According to DFT-r2SCAN, tetragonal Be₄PaN₄ [P4/nbm] has an atomic volume of 9.1 Å³/atom.

At the DFT-HSE06 level, triclinic BiSbClF₇ [P-1] shows an atomic volume of 17.4 Å³/atom.

According to DFT-r2SCAN, monoclinic Ti₃Pt₂C₂ [P2/m] has an atomic volume of 12.6 Å³/atom.

When MgF2 (P42/mnm) is measured, the volume is 10.73 Å³/atom (diffraction). According to DFT-PBEsol, tetragonal MgF₂ [I4₁/amd] has an atomic volume of 12.2 Å³/atom.

According to DFT-r2SCAN, tetragonal Ru₄Zn₂Si₃ [I4/mmm] has an atomic volume of 12.8 Å³/atom.

At the DFT-r2SCAN level, OsPtAg [R-3m] shows an atomic volume of 15.4 Å³/atom.

When CaMoO4 (I41/a) is measured, the volume is 12.98 Å³/atom (diffraction). At the DFT-r2SCAN level, scheelite-type CaMoO₄ [I4₁/a] shows an atomic volume of 12.9 Å³/atom.

According to r2SCAN+rVV10, tetragonal BaY₂O₂ [I4/mmm] has an atomic volume of 28.8 Å³/atom.